trigonal MoSe2Te2W (space group P3m1) by PBE+D3(BJ) -> lattice constant a 3.387 Å, lattice constant c 13.20 Å, density 8.773 g/cm³, mean distance to the nearest neighbour 2.600 Å, mean distance from Se to its 3 nearest neighbours 2.543 Å
In2SeS, sheet, two layers, turned 180°, Se over S by PBE+D3(BJ) -> lattice constant a 3.945 Å, mean distance to the nearest neighbour 2.598 Å, height between the outermost atoms 14.23 Å, spacing of the two layers' centres 8.938 Å
ScBiSe2Te, sheet, two layers, parallel, Te over Sc by PBE+D3(BJ) -> lattice constant a 4.046 Å, mean distance to the nearest neighbour 2.825 Å, height between the outermost atoms 16.54 Å, spacing of the two layers' centres 9.768 Å
BiGeSbTe4, 2D sheet, bilayer, 180° twist, Te on top of Ge by rev-vdW-DF2 -> lattice constant a 4.280 Å, mean distance to the nearest neighbour 3.004 Å, height between the outermost atoms 25.41 Å, spacing of the two layers' centres 14.20 Å
titanium(IV) selenide, 2D sheet, 180°-twisted bilayer with Se directly above non-interfacial Se by r2SCAN+D3(BJ) -> lattice constant a 3.537 Å, mean distance to the nearest neighbour 2.548 Å, height between the outermost atoms 9.235 Å, spacing of the two layers' centres 6.181 Å
paraelectric LN (space group R-3c) by DFT (PBE) -> lattice constant a 5.223 Å, lattice constant c 13.79 Å, density 4.521 g/cm³, mean distance to the nearest neighbour 1.988 Å, mean distance from Nb to its 6 nearest neighbours 1.996 Å [expt.: a = 5.138, c = 13.499 Å (diffraction); LiNbO3 (R3c): density = 4.61 g/cm³]
tetragonal AlCo2Ti (space group P4/mmm) by DFT (PBE) -> lattice constant a 4.112 Å, lattice constant c 2.930 Å, density 6.459 g/cm³, mean distance to the nearest neighbour 2.525 Å, mean distance from Ti to its 8 nearest neighbours 2.525 Å
Sb2SeTe2, 2D sheet, parallel bilayer, Se over a deeper Te site of the adjacent layer by PBE+D3(BJ) -> lattice constant a 4.175 Å, mean distance to the nearest neighbour 2.952 Å, height between the outermost atoms 17.03 Å, spacing of the two layers' centres 9.779 Å
MoTe2, sheet, two layers, turned 180°, Te over Te by r2SCAN+rVV10 -> lattice constant a 3.542 Å, mean distance to the nearest neighbour 2.723 Å, height between the outermost atoms 11.44 Å, spacing of the two layers' centres 7.840 Å
GaSe, sheet, two layers, parallel, Se over Ga by PBE+D3(BJ) -> lattice constant a 3.777 Å, mean distance to the nearest neighbour 2.468 Å, height between the outermost atoms 12.79 Å, spacing of the two layers' centres 7.963 Å
B2CTe, 2D sheet, bilayer, parallel stacking, B over Te by rev-vdW-DF2 -> lattice constant a 3.069 Å, mean distance to the nearest neighbour 1.803 Å, height between the outermost atoms 9.360 Å, spacing of the two layers' centres 6.239 Å
MoSTe, 2D sheet, bilayer, 0° twist, S at the hollow site by PBE+D3(BJ) -> lattice constant a 3.320 Å, mean distance to the nearest neighbour 2.516 Å, height between the outermost atoms 9.868 Å, spacing of the two layers' centres 6.482 Å
orthorhombic FeSTe (space group Pmn2_1) by DFT (PBEsol) -> lattice constant a 3.615 Å, lattice constant b 4.801 Å, lattice constant c 5.783 Å, density 7.131 g/cm³, mean distance to the nearest neighbour 2.332 Å
Cl2InY, 2D sheet, bilayer, 180° twist, Cl on top of In by PBE+D3(BJ) -> lattice constant a 3.613 Å, mean distance to the nearest neighbour 2.744 Å, height between the outermost atoms 15.06 Å, spacing of the two layers' centres 9.028 Å
LiAuB2C2 (space group P-3m1) by rVV10 -> lattice constant a 2.730 Å, lattice constant c 10.06 Å, density 6.379 g/cm³, mean distance to the nearest neighbour 1.896 Å, mean distance from Li to its 12 nearest neighbours 2.359 Å
Cr2Se2Te, 2D sheet, bilayer, 180° twist, Te on top of Se by rev-vdW-DF2 -> lattice constant a 3.659 Å, mean distance to the nearest neighbour 2.579 Å, height between the outermost atoms 16.03 Å, spacing of the two layers' centres 9.923 Å
SnSeTe, sheet, two layers, parallel, Te over Sn by PBE+D3(BJ) -> lattice constant a 3.926 Å, mean distance to the nearest neighbour 2.824 Å, height between the outermost atoms 9.799 Å, spacing of the two layers' centres 6.340 Å
tetragonal titanium dihydride by DFT (PBEsol) -> lattice constant a 3.177 Å, lattice constant c 4.135 Å, density 3.968 g/cm³, mean distance to the nearest neighbour 1.895 Å, mean distance from Ti to its 8 nearest neighbours 1.895 Å [expt.: a = 4.44 Å (ε, face-centred tetragonal, face-centred tetragonal cell, cathodically formed hydride layer), density = 3.9 g/cm³ (tetragonal)]
Cs2SnCdI6 (space group P4/m) by DFT (PBE) -> lattice constant a 8.525 Å, lattice constant c 6.353 Å, density 4.526 g/cm³, mean distance to the nearest neighbour 3.243 Å, mean distance from Cs to its 8 nearest neighbours 4.117 Å
silicon ditelluride, 2D sheet, 180°-twisted bilayer, Te-on-Te stacking by PBE+D3(BJ) -> lattice constant a 3.740 Å, mean distance to the nearest neighbour 2.708 Å, height between the outermost atoms 10.49 Å, spacing of the two layers' centres 7.225 Å
MoSSe, 2D sheet, bilayer, 0° twist, Se at the hollow site by PBE+D3(BJ) -> lattice constant a 3.216 Å, mean distance to the nearest neighbour 2.446 Å, height between the outermost atoms 9.408 Å, spacing of the two layers' centres 6.165 Å
BiSbSnTe4, 2D sheet by rev-vdW-DF2 -> lattice constant a 4.375 Å, mean distance to the nearest neighbour 3.092 Å, height between the outermost atoms 11.24 Å
NbWAlC (space group P63mc) by r2SCAN meta-GGA -> lattice constant a 3.050 Å, lattice constant c 13.71 Å, density 9.489 g/cm³, mean distance to the nearest neighbour 2.300 Å, mean distance from Nb to its 3 nearest neighbours 2.182 Å
MgCl2, sheet, two layers, parallel, Cl over Mg by PBE+D3(BJ) -> lattice constant a 3.625 Å, mean distance to the nearest neighbour 2.506 Å, height between the outermost atoms 8.644 Å, spacing of the two layers' centres 5.884 Å
PtSSe, 2D sheet by PBE+D3(BJ) -> lattice constant a 3.619 Å, mean distance to the nearest neighbour 2.442 Å, height between the outermost atoms 2.573 Å
tungsten(IV) selenide, 2D sheet, bilayer, 180° twist, Se on top of W by rev-vdW-DF2 -> lattice constant a 3.300 Å, mean distance to the nearest neighbour 2.543 Å, height between the outermost atoms 9.948 Å, spacing of the two layers' centres 6.580 Å
tetragonal potassium aluminum tetrafluoride (space group I-4m2) by r2SCAN meta-GGA -> lattice constant a 7.148 Å, lattice constant c 3.555 Å, density 2.597 g/cm³, mean distance to the nearest neighbour 1.866 Å, mean distance from K to its 8 nearest neighbours 2.761 Å
orthorhombic Al2BInP2Sb2 (space group Pmm2) by DFT (PBEsol) -> lattice constant a 3.941 Å, lattice constant b 8.093 Å, lattice constant c 5.726 Å, density 4.410 g/cm³, mean distance to the nearest neighbour 2.332 Å, mean distance from P to its 4 nearest neighbours 2.387 Å
orthorhombic silicon(IV) selenide (space group Ibam) by PBE+D3(BJ) -> lattice constant a 5.849 Å, lattice constant b 9.427 Å, lattice constant c 5.840 Å, density 3.837 g/cm³, mean distance to the nearest neighbour 2.298 Å, mean distance from Se to its 2 nearest neighbours 2.298 Å [expt.: a = 5.998 Å (structure determination, on the paper's own axes), density = 3.65 g/cm³]
A15 Mo3Pt by DFT (PBE) -> lattice constant a 5.009 Å, density 12.76 g/cm³, mean distance to the nearest neighbour 2.579 Å, mean distance from Pt to its 12 nearest neighbours 2.800 Å [expt.: a = 4.987 Å (diffraction)]
hexagonal CeCl6La (space group P-6) by DFT (PBE) -> lattice constant a 7.608 Å, lattice constant c 4.303 Å, density 3.786 g/cm³, mean distance to the nearest neighbour 2.931 Å, mean distance from Cl to its 11 nearest neighbours 3.302 Å
C2NbSb, 2D sheet, 180°-twisted bilayer, Sb-on-Sb stacking by PBE+D3(BJ) -> lattice constant a 3.394 Å, mean distance to the nearest neighbour 2.094 Å, height between the outermost atoms 10.55 Å, spacing of the two layers' centres 6.892 Å